Simulation summary

Compound & Space group & Case & Functional & Remark & Result & experiment \\
\hline
TaMo10 & C2/m & - & r2SCAN+SOC & - & cell volume per atom 16 Å^3/atom & - \\
high-pressure clinoenstatite (MgSiO3) & C2/c & In substituting for Mg (site 1 of 2), substitution level 1/12 & r2SCAN-L & - & total magnetization of the cell 1 μ_B; highest spin magnetic moment among all atomic sites 0.470 μ_B & - \\
Nb2PtAl3 & P63/mmc & (10-10) slab, thickness t = 9.0 Å & r2SCAN & - & E_vac − EF 4.0 eV & - \\
K2LaO6At & Fm-3m & Te substituting for At, substitution level 1/4 & PBEsol & doubtful: the cell isn't fully relaxed & total magnetization of the cell 1.006 μ_B; highest spin magnetic moment among all atomic sites 0.116 μ_B & - \\
Mn2Co21B6 & Fm-3m & Ga substituting for B, 1 in 6 & r2SCAN & - & density of states within about 0.4 eV of the Fermi energy 0.895 states/eV per atom; degree of spin polarisation around EF -56.20 %; total magnetization of the cell 38.39 μ_B; highest spin magnetic moment among all atomic sites 3.615 μ_B & - \\
Sr2Sb2O2S3 & C2/m & - & HSE06 & - & calculated band gap 1.7 eV & Sr2Sb2O2S3 (P21/c): band gap = 2.44 eV (powder, diffuse reflectance) \\
Sc3Rh2Pt & P4/mmm & Ti substituting for Sc (next to 4 Pt and 4 Rh), x_Ti = 3.7% & r2SCAN & - & density of states within about 0.4 eV of the Fermi energy 0.543 states/eV per atom & - \\
UNi2Sn & Fm-3m & (110) surface, 9.0 Å film & r2SCAN & doubtful: it includes the strain energy of another functional's geometry & E_surf 1.0 J/m^2 & - \\
La2Pt2Pd4B & I4/mmm & - & r2SCAN & - & density of states within about 0.4 eV of the Fermi energy 0.331 states/eV per atom & - \\
Zr2RhAu6 & C2/m & (001) surface, 12.5 Å film & vdW-DF2 & - & density of states within about 0.2 eV of the Fermi energy 0.562 states/eV per atom & - \\
GaAlSe3 & R3c & - & PBEsol & - & C33 134.6 GPa; C44 26.20 GPa; VRH Poisson's ratio 0.319; speed of sound (longitudinal, polycrystalline) 4.811 km/s; isotropic aggregate VS 2.479 km/s; Debye temperature from elastic wave velocities 300.4 K & - \\
Rb4KF5 & Immm & neutral F vacancy (site 1 of 3), 30-atom cell & PBEsol & - & calculated largest gap near EF 4.730 eV; calculated energy gap between occupied and unoccupied states 0.082 eV & - \\
Pd2Se3 & R-3c & Te substituting for Se, 1 in 24 & r2SCAN & - & density of states within about 0.4 eV of the Fermi energy 0.509 states/eV per atom & - \\
YRh2Zn2 & P4/mbm & (100) slab, thickness t = 10.8 Å & PBEsol & - & E_surf 2.0 J/m^2 & - \\
Ga5Ge & Cmmm & (100) slab, thickness t = 11.7 Å & r2SCAN & - & E_vac − EF 4.3 eV & - \\
Ti3SiO & Cmcm & (110) slab, thickness t = 11.9 Å & BEEF-vdW & - & E_vac − EF 3.8 eV & - \\
K4CdCl6 & R-3c & neutral Li interstitial, 44-atom cell & DD-RSH-CAM & doubtful: the k-mesh, or the interpolation on it, may be too coarse & calculated largest gap near EF 5.966 eV & - \\
YPtPdIn & P63mc & neutral native Pd interstitial, relative to the pure elements, supercell of 32 atoms & r2SCAN+SOC & doubtful: it includes the strain energy of another functional's geometry & energy of formation -0.1 eV & - \\
Cu6SnO8 & Fm-3m & neutral Cu interstitial, 30-atom cell & r2SCAN & - & density of states within about 0.4 eV of the Fermi energy 0.476 states/eV per atom & - \\
Rb2PdP2 & Cmcm & (100) slab, thickness t = 13.0 Å & r2SCAN+SOC & doubtful: it includes the strain energy of another functional's geometry & E_surf 0.4 J/m^2 & - \\
TaSn & P213 & (001) slab, thickness t = 5.4 Å & optB88-vdW & - & E_vac − EF 4.2 eV & - \\
V3Al & Pm-3n & Ti substituting for Al, 1 in 8 & r2SCAN & doubtful & substitution energy E_sub 0.9 eV & - \\
Ruddlesden-Popper Ba2ZrO4 & I4/mmm & - & AM05 & - & calculated largest gap near EF 3.040 eV; calculated energy gap between occupied and unoccupied states 3.040 eV & - \\
Fe3Co2 & I4/mmm & (001) slab, thickness t = 14.1 Å & PBEsol & - & magnetic moment per atom 2.3 Bohr magnetons per atom & - \\
BaRu2O6 & Pbam & - & PBEsol & - & formation energy from the elements -1.5 eV/atom & - \\
Mg3Pd & P63/mmc & (11-20) slab, thickness t = 6.9 Å & PBEsol & - & E_vac − EF 3.9 eV & - \\
WPt2Ni & I4/mmm & (100) surface, 5.7 Å film & r2SCAN & - & E_surf 2.8 J/m^2 & - \\
VSn & I4/mmm & (001) slab, thickness t = 22.3 Å & r2SCAN & - & E_vac − EF 4.4 eV & - \\
CdIn2O4 & I41/amd & Gd substituting for In, substitution level 1/8 & HSE06 & - & calculated largest gap near EF 2.582 eV; calculated energy gap between occupied and unoccupied states 2.582 eV; total magnetization of the cell 7 μ_B; highest spin magnetic moment among all atomic sites 6.920 μ_B & - \\
NiAu2Sn4 & C2/m & (001) slab, thickness t = 11.5 Å & r2SCAN & - & E_vac − EF 4.6 eV & - \\
Y2Ru3RhSi4 & P-4m2 & neutral Rh antisite on the Ru site (site 3 of 3), 30-atom host supercell & PBEsol & - & density of states within about 0.4 eV of the Fermi energy 0.440 states/eV per atom & - \\
MnFe2Ni2 & R-3m & - & PBEsol & - & lowest zone-centre optic mode frequency (negative when imaginary) 187.2 cm⁻¹ & - \\